DFT results

LiCdBSe3 (Cc) by DD-r2SCANH with spin-orbit coupling => calculated bandgap energy 3.77 eV
bismuth trifluoride (R-3) by HSE06 => calculated bandgap energy 5.83 eV
Li3Br2Cl (Cmc2_1) by HSE06 => calculated bandgap energy 6.45 eV
magnesium orthotitanate (Pnma) by DD-r2SCANH => calculated bandgap energy 7.70 eV
BBO (C2) by HSE06 => calculated bandgap energy 6.48 eV; vs measured: BaB2O4 (R3c): band gap = 6.2 eV (direct)
alpha-LiGaO2 (R-3m) by r2SCAN+rVV10 => calculated bandgap energy 4.91 eV; vs measured: LiGaO2 (Pna21): band gap = 5.6 eV (powder, optical band gap)
cubic thorium dioxide by HSE06 => calculated bandgap energy 6.12 eV; vs measured: band gap = 5.5 eV (approximate)
La3URu3 (R3c) by r2SCAN => calculated bandgap energy 0.00 eV
Cs2LiRhCl6 (P-3m1) by r2SCAN+rVV10 => calculated bandgap energy 2.07 eV
InAsF6 (R-3) by G0W0 with spin-orbit coupling => calculated bandgap energy 7.06 eV
Na2O (Fm-3m) by HSE06 => calculated bandgap energy 3.50 eV
RbPb2Ta3O10 (Amm2) by HSE06 => calculated bandgap energy 3.56 eV
rhombohedral bismuth telluride (R-3m) by HSE06 => calculated bandgap energy 0.86 eV; vs measured: band gap = 0.13 eV (tetradymite-type, 300 K)
TlICl (P4/nmm) by HSE06 => calculated bandgap energy 1.92 eV
YAlN2 (P3m1) by HSE06 => calculated bandgap energy 3.52 eV
tin monoxide (Pmn2_1) by HSE06 => calculated bandgap energy 2.08 eV; vs measured: SnO (P4/nmm): band gap = 0.7 eV (indirect, approximate)
BaGaSbO (Pmn2_1), ISPIN = 1 by r2SCAN => calculated bandgap energy 1.40 eV
TlLuSe2 (R-3m) by HSE06 => calculated bandgap energy 1.50 eV
ZrNi3B2 (P6/mmm) by r2SCAN => calculated bandgap energy 0.00 eV
ZrAu2Cd (Fm-3m) by r2SCAN => calculated bandgap energy 0.00 eV
KNa2BP2 (C2/m) by r2SCANh => calculated bandgap energy 2.71 eV
SrMgSn2O6 (R3) by HSE06 => calculated bandgap energy 4.07 eV
Hg7As6O18 (R32) by HSE06 => calculated bandgap energy 0.82 eV
Pr4Sc5Rh7O24 (P-1) by HSE06 (remark: 4f levels left out) => calculated bandgap energy 2.46 eV